compound	symmetry	case	functional	remark	result	experiment
AlB2P3	Pmm2, no. 25	neutral V_{Al} defect, 48-atom supercell	PBEsol	doubtful: the cell isn't fully relaxed	calculated energy of the lowest unoccupied state relative to the highest occupied state 0.000 eV	-
Sr5Cu3	Fmmm	neutral Cu vacancy (8-fold site), 32-atom cell	HSE06	-	density of states within about 0.4 eV of the Fermi energy 0.608 states/eV per atom	-
SiSbTe3	R-3, no. 148	2D sheet, 1L	r2SCAN+D3(BJ)	-	ΔHf -0.06 eV/atom	-
Hg4SSe2Te	Pmm2, no. 25	As_{Se} defect, sublattice concentration 1/8	PBEsol	-	substitutional energy 0.99 eV	-
GaIn4P4Sb	Cm, no. 8	O_{P} defect (site 2 of 4), sublattice concentration 1/12	r2SCAN	-	substitutional energy -0.69 eV	-
Ag3AsO4	P-43n, no. 218	-	BEEF-vdW	-	density of states within about 0.4 eV of the Fermi energy 0.286 states/eV per atom	-
AlIn3Sb4	P3m1, no. 156	neutral V_{Sb} defect (site 4 of 4), 32 atoms per supercell, pure elements as reference	PBEsol	-	ΔEf 2.18 eV	-
MnBe5Te6	Cm	-	LDA	doubtful: it includes the strain energy of another functional's geometry	excess enthalpy over a mechanical mixture of F-43m BeTe and F-43m MnTe 7.897 meV atom⁻¹	-
CuAgSr2O4	P4/mmm, no. 123	-	PBEsol	-	compression modulus 113 GPa	-
Al5Co2	P63/mmc, no. 194	Zn_{Co} defect (6-fold site), sublattice concentration 1/8	AM05	-	density of states within about 0.4 eV of the Fermi energy 0.331 states/eV per atom	-
SnZnCu2S4	I-4, no. 82	Ti_{Zn} defect, sublattice concentration 1/5	r2SCAN	-	calculated widest DOS gap near the Fermi level EF 0.464 eV; calculated energy of the lowest unoccupied state relative to the highest occupied state 0.000 eV	-
Ta3MnRu2	P4/mmm	(110) surface, 8.6 Å film	r2SCAN-L	doubtful: it includes the strain energy of another functional's geometry	γ_surf 2.44 J m-2	-
AgPt2Y5	Fmmm, no. 69	-	OFR2	-	density of states within about 0.4 eV of the Fermi energy 1.002 states/eV per atom	-
rock-salt SnSe	Fm-3m, no. 225	Zn_{Sn} defect, sublattice concentration 1/16	HISS	-	calculated widest DOS gap near the Fermi level EF 0.255 eV; calculated energy of the lowest unoccupied state relative to the highest occupied state 0.255 eV	undoped SnSe (orthorhombic Pnma layered): band gap = 0.94 eV (powder, 300 K, diffuse reflectance)
NiCsF3	R3m, no. 160	Mn_{Ni} defect (site 1 of 2), sublattice concentration 1/6	DD-r2SCANH	-	calculated widest DOS gap near the Fermi level EF 7.791 eV; calculated energy of the lowest unoccupied state relative to the highest occupied state 7.791 eV; total magnetic moment per cell 7 μB; highest spin moment of any atom 4.473 μB	-
NbWS3Se	Pm	neutral Nb vacancy, 36-atom cell	r2SCAN+D3(BJ)	-	average outward displacement of the defect's nearest neighbors 0.062 Å; maximum atomic displacement in the host lattice 0.149 Å	-
Ga4In2BP7	Cm, no. 8	neutral Ga_{In} defect (site 1 of 2), 28-atom supercell	r2SCANh	-	calculated widest DOS gap near the Fermi level EF 1.572 eV; calculated energy of the lowest unoccupied state relative to the highest occupied state 1.572 eV	-
SnTi8	I4/mmm, no. 139	neutral Sn_{Ti} defect (next to 2 Sn and 10 Ti), supercell size: 27 atoms, chemical potential limit: Sn-rich	PET-OMAD-S (machine-learned potential)	-	ΔEf -0.64 eV	-
In8P5Sb3	Cm, no. 8	neutral V_{In} defect (site 2 of 8), 32-atom supercell	r2SCAN	-	average outward displacement of the defect's nearest neighbors -0.378 Å; maximum atomic displacement in the host lattice 0.503 Å	-
Pb3S2Br2	C2/m, no. 12	(001) surface, 7.6 Å slab	sX-LDA	-	calculated smallest valence-to-conduction band gap at the same k-point 2.058 eV	-
Ag3NO3Se	R3c, no. 161	Be_{N} defect, sublattice concentration 1/4	OFR2	doubtful: it includes the strain energy of another functional's geometry	substitutional energy 0.39 eV	-
RhPdSrGe2	I-4m2, no. 119	neutral V_{Sr} defect, 25-atom supercell	r2SCAN	-	density of states within about 0.4 eV of the Fermi energy 0.553 states/eV per atom	-
delafossite YCuO2	R-3m	(10-10) surface, 7.1 Å film	PBEsol	-	electron work function 4.41 eV	-
GaCuPt2	P4/mmm, no. 123	Au_{Pt} defect, x_Au = 6.25%	r2SCAN	-	lattice parameter along the a axis 3.969 Å; cell length c 3.565 Å; average distance from the dopant site to its 12 nearest neighbors 2.740 Å; change in cell volume per atom 0.591 %	-